Calculations on orthorhombic scandium orthotantalate in Cmmm with r2SCAN (remark: doubtful) yield a conduction-band effective mass of 0.87 m0.

Calculations on tetragonal BaCaCr₂O₆ in P4/mmm ((001) biaxial strain, ε∥ = -3%, ε⊥ = 0) with PBEsol (remark: not the ground state; doubtful) yield a largest local spin magnetic moment μ_spin of 1.133 Bohr magnetons and a ΔE vs. the undeformed cell of 23.17 meV/atom.

With PBE, we obtain for tetragonal Ge₃Ta₅ in I4/mcm (+1.5% equibiaxial strain in (001)) a mean density of states in a window of roughly ±0.4 eV centred on EF of 0.400 states/eV per atom, a ΔE vs. the undeformed cell of 7.995 meV/atom and an average in-plane normal stress (+ tensile, − compressive) of 5.003 GPa.

With PBE+U, we obtain for orthorhombic Ag₂CdF₇Fe in Imma a cell length a of 7.806 Å, a b-axis length of 11.02 Å and a c-axis length of 7.911 Å.

Calculations on monoclinic Ga₃N₄Sc in Pm with HSE06 yield a theoretical band gap Eg of 3.45 eV.

Calculations on rhombohedral HfO₆Pb₂Zr in R3m (uniaxial ε_[112̄0] = +1%, ε⊥ = 0) with PBEsol yield a theoretical band gap Eg of 2.94 eV.

In the lab, CdSe (P63mc) shows a volume of 28.05 Å³/atom (diffraction). With PET-MAD-S 1.6 (machine-learned potential), we obtain for wurtzite cadmium(II) selenide in P6₃mc (input geometry: Cmc2_1, No. 36) a volume of 28.9 A^3/atom.

In the lab, unstrained GaBO3 (R-3c) shows a volume of 8.53 Å³/atom (100 K, diffraction). With PBEsol, we obtain for calcite-type gallium orthoborate in R3̄c (+1% equibiaxial strain in (101̄0)) a volume of 8.7 A^3/atom.

With rigid-ion Morse (force field), we obtain for rhombohedral CrFeO₃ in R3c (+2% equibiaxial strain in (0001)) a ΔE vs. the undeformed cell of 9.439 meV/atom and an average in-plane normal stress (+ tensile, − compressive) of 7.708 GPa.

Calculations on HfNF in F-43m with r2SCAN yield a theoretical band gap Eg of 4.41 eV.

Calculations on tetragonal Cu₂InS₄Sc in I4̄ (-0.75% equibiaxial strain in (100)) with PBE yield a theoretical smallest valence-to-conduction band gap at the same k-point of 1.252 eV.

Calculations on orthorhombic Cl₂Cr₂OTe in Pmm2 with rev-vdW-DF2 yield a mean density of states in a window of roughly ±0.2 eV centred on EF of 0.589 states/eV per atom, a spin polarisation near the Fermi level of 90.70 % and a largest local spin magnetic moment μ_spin of 3.557 Bohr magnetons.

With PET-OMAD-S (machine-learned potential), we obtain for orthorhombic Br₂Cl₄Cs₂Ti in Imm2 an E_form of -1.84 eV per atom.

Calculations on ZrCoBi in F-43m (-1.5% uniaxial strain along [001]) with PBEsol yield a static dielectric constant κ of 28.9.

With WC, we obtain for CsAuCuBr3 in Ama2 an E_form of -0.91 eV per atom.

Calculations on orthorhombic AuHgSn₈ in C222 with PET-MAD-S 1.6 (machine-learned potential) yield a lowest optical phonon frequency at Γ (imaginary shown as negative) of 26.91 cm^-1.

Calculations on W3NbS7Se in P3m1 (+2% biaxial strain in the (0001) plane, other dimensions held) with PBE+D3(BJ) (remark: doubtful) yield a mean density of states in a window of roughly ±0.4 eV centred on EF of 0.193 states/eV per atom.

Calculations on monoclinic Au₃CuSn₄ in P2/m with PBEsol+D3(BJ) yield a mean density of states in a window of roughly ±0.2 eV centred on EF of 0.337 states/eV per atom.

Calculations on orthorhombic B₄ReTh in Cmmm (+1% equibiaxial strain in (001)) with PBEsol yield a mean density of states in a window of roughly ±0.4 eV centred on EF of 0.300 states/eV per atom, a ΔE vs. the undeformed cell of 3.615 meV/atom and an average in-plane normal stress (+ tensile, − compressive) of 5.085 GPa.

Calculations on In2PAs in P3m1 with PET-MAD-S 1.6+D3(BJ) (machine-learned potential) yield a volume of 26.6 A^3/atom.

With MACE-MPA-0 (machine-learned potential), we obtain for rhombohedral LuO₆Sc₂Ti in R32 (remark: without LO-TO splitting) an ω_max(Γ) of 652 cm^-1.

With SevenNet-0 (machine-learned potential), we obtain for tetragonal CrCuTe₂ in P4̄m2 ([100] axis strained uniaxially by +2%) a ΔE vs. the undeformed cell of 1.254 meV/atom and an axial stress under uniaxial loading (tensile positive) of 0.735 GPa.

With r2SCAN+rVV10, we obtain for hexagonal ClGa₂N in P6̄m2 a density ρ of 3.936 g/cm^3, a mean NN distance of 2.196 Å, a cell length a of 3.228 Å, a c-axis length of 17.66 Å and an average of the 3 shortest interatomic distances from the Cl site of 2.528 Å.

With SevenNet-0 (machine-learned potential), we obtain for hexagonal Co₂Fe in P6̄m2 (under 8 GPa) a volume of 10.3 A^3/atom.

Calculations on trigonal platinum ditelluride in P3̄m1 with rev-vdW-DF2 yield a mean density of states in a window of roughly ±0.2 eV centred on EF of 0.426 states/eV per atom.

As measured, unstrained AlN (P63mc) has an electronic permittivity of 4.6. With PBE+D3(BJ), we obtain for wurtzite AlN in P63mc (-0.8% biaxial strain in the (10-10) plane) a lowest optical phonon frequency at Γ (imaginary shown as negative) of 236.6 cm^-1 and an average high-frequency dielectric constant of 4.480.

With PBE, we obtain for a sheet of ZrTi3S8 (remark: doubtful: the gap is so narrow that the bands may be inverted) a conduction-band effective mass of 0.47 m0.

Calculations on ZrHf3O8 in P-4m2 (at 12 GPa) with RPBE yield a theoretical smallest valence-to-conduction band gap at the same k-point of 4.263 eV.

With PBE+D3(BJ), we obtain for trigonal Ga₂In₂Se₃Te in P3m1 an E_form of -0.44 eV per atom.

With WC, we obtain for cubic trigermanium tetranitride in I4̄3d a theoretical band gap Eg of 1.67 eV.

With optB88-vdW, we obtain for tetragonal aluminium orthophosphate in I4̄ a directionally averaged hole effective mass (harmonic mean) of 4.549 m0.

With GW (G0W0 from PBE), we obtain for HfGeO4 in Cmmm a theoretical band gap Eg of 3.27 eV.